crystal; space group; case; theory; remark; result; lab value
ScAu2; I4/mmm; -; PBEsol; -; "density 13.62 g/cm³; mean distance to the nearest neighbour 2.850 Å; lattice constant a 3.508 Å; lattice constant c 8.693 Å; mean distance from the Au site to its 10 nearest neighbours 2.881 Å"; a = 3.508, c = 8.725 Å (MoSi2 type)
hcp yttrium; -; -; AM05; -; volume 31.6 Å³ per atom; volume = 33.79 Å³/atom (diffraction)
MgZn2SSe2; I-4m2, no. 119; -; PBE; -; "hole mass (harmonic mean over directions) 0.360 m_e; shear modulus (Hill average) 23.33 GPa; Young's modulus (Hill average) 61.50 GPa; elastic constant C11 96.00 GPa; elastic constant C12 25.74 GPa"; -
wurtzite BeO; P63mc; at 5 GPa; PBEsol; -; volume 6.7 Å³ per atom; BeO (P63mc) at ambient pressure: volume = 6.90 Å³/atom (diffraction)
CaSr2Bi2; P-3m1, no. 164; -; PBEsol; -; "elastic constant C33 43.40 GPa; elastic constant C44 18.83 GPa; Poisson's ratio (Hill average) 0.313; longitudinal speed of sound in a polycrystal 2.918 km/s; transverse speed of sound in a polycrystal 1.523 km/s; elastic Debye temperature 151.6 K"; -
TiAgGa2; P-6m2, no. 187; -; r²SCAN; without LO-TO splitting; top optical phonon 277 cm⁻¹; -
NaCl-type strontium monosulfide; -; pressurized to 4 GPa; HSE06@PBE; -; calculated band gap 3.33 eV; SrS (Fm-3m) at ambient pressure: band gap = 4.1 eV (298 K)
TaW2; I4/mmm, no. 139; -; LDA; -; "elastic constant C13 197.2 GPa; elastic constant C33 479.2 GPa; elastic constant C44 126.4 GPa; Poisson's ratio (Hill average) 0.302; longitudinal speed of sound in a polycrystal 4.984 km/s; transverse speed of sound in a polycrystal 2.652 km/s"; -
ThCr2Si2-type Co2ScSi2; -; -; PET-OMAD-S (machine-learned potential); -; "shear modulus (Hill average) 94.52 GPa; Young's modulus (Hill average) 237.4 GPa; elastic constant C11 261.8 GPa; elastic constant C12 111.8 GPa; elastic constant C13 107.2 GPa; elastic constant C33 284.4 GPa"; -
cubic boron antimonide; -; -; PET-MAD-S 1.6 (machine-learned potential); -; "mean lattice thermal conductivity at 300 K 354.9 W/(m K); mean lattice thermal conductivity at 300 K with a single isotope of each element 631.1 W/(m K)"; -
M'-yttrium orthotantalate; P2/c, no. 13; -; HSEsol; -; calculated smallest direct gap 5.953 eV; YTaO4 (C2/c): optical gap = 5.0 eV (single crystal, absorption edge from Tauc plots of polarized transmittance)
cadmium(II) telluride; P63/mmc, no. 194; -; LDA; -; "density of states within about 0.2 eV of the Fermi level 0.270 states/eV per atom; mean Fermi velocity 4.384 10⁵ m/s"; -